Simulation summary

formula	symmetry	experiment	method	volume per atom [Å3/atom]
sodium lutetium fluoride	I4<sub>1</sub>/a	-	DFT (PBE)	13.3
strontium dysprosium gallium oxide Sr<sub>9</sub>Dy<sub>4</sub>Ga<sub>2</sub>O<sub>18</sub>	P-3c1	-	hybrid DFT (HSE06)	14.8
Sr2BiH	P4/nmm	-	DFT (r2SCAN)	28.3
scheelite-type barium tungstate	-	-	DFT (r2SCAN)	16.8
NaRh2Si2	I4/mmm	-	DFT (PBEsol)	16.0
strontium mercury sulfide Sr<sub>7</sub>Hg<sub>3</sub>S<sub>10</sub>	Pm	-	DFT (r2SCAN)	27.0
ZrTe<sub>2</sub>I<sub>2</sub>	Cm	-	r2SCAN+D4	39.9
Ti-In compound Ti<sub>2</sub>In	I4/mmm	-	DFT (r2SCAN)	18.8
Ge2 Mn2 Y1	I4/mmm, tetragonal	-	r2SCAN+rVV10	17.8
Sm3AlC	Pm-3m	-	DFT (r2SCAN)	25.2
potassium thallium chromium fluoride KTl<sub>2</sub>CrF<sub>6</sub>	Fm-3m	-	r2SCAN+U	17.1
sodium lithium aluminum hydride NaLi<sub>2</sub>AlH<sub>6</sub>	P-3	-	DFT (r2SCAN)	9.8
TlRu(SO<sub>4</sub>)<sub>2</sub>	C2/m	-	DFT (r2SCAN)	14.4
Pa-Pt compound PaPt<sub>2</sub>	I4/mmm	-	DFT (r2SCAN)	19.7
Rb<sub>2</sub>Mg<sub>2</sub>AsP	P4mm	-	r2SCAN+rVV10	27.2
lanthanum rhodium oxide La<sub>2</sub>RhO<sub>4</sub>	Cmce	-	DFT (r2SCAN)	14.6
AcCrHO<sub>2</sub>	P4<sub>2</sub>/mnm	-	r2SCAN+rVV10	12.3
CuMnVO5	C2/c	-	DFT (r2SCAN)	11.4
manganese iron aluminum sulfide Mn<sub>3</sub>Fe<sub>8</sub>AlS<sub>16</sub>	P-4m2	-	DFT (r2SCAN)	18.3
ZnGaAsTe	Pmn2<sub>1</sub>	-	r2SCAN+rVV10	25.2
LiCrSiO<sub>4</sub>	Imma	-	r2SCAN+U	8.9
lithium bismuth copper sulfide Li<sub>4</sub>BiCuS<sub>4</sub>	P-3m1	-	r2SCAN+D4	17.5
platinum digermanide	Fm-3m	PtGe2 (Pnnm): volume = 17.39 Å³/atom (diffraction)	DFT (r2SCAN)	18.1
AgSbBr<sub>4</sub>	I-4m2	-	r2SCAN+rVV10	30.5
zirconium iridium boride Zr<sub>2</sub>Ir<sub>6</sub>B	Fm-3m	-	DFT (r2SCAN)	14.6
P2SeS2	P43212	-	DFT (r2SCAN)	30.3
silver copper fluoride Ag<sub>3</sub>Cu<sub>4</sub>F<sub>12</sub>	I4mm	-	DFT (r2SCAN)	12.5
calcium chromium chloride CaCrCl<sub>4</sub>	I4/mcm	-	r2SCAN+rVV10	23.3
sodium magnesium antimonide NaMgSb	P6<sub>3</sub>/mmc	NaMgSb (P4/nmm): volume = 27.57 Å³/atom (diffraction)	HSEsol	25.2
lanthanum magnesium antimonide La<sub>2</sub>MgSb<sub>2</sub>	P4/mbm	-	DFT (r2SCAN)	30.6
MnClF	Pmn2<sub>1</sub>	-	r2SCAN+U+rVV10	16.6
Ba2TiVO6	Fm-3m	-	DFT (r2SCAN)	12.5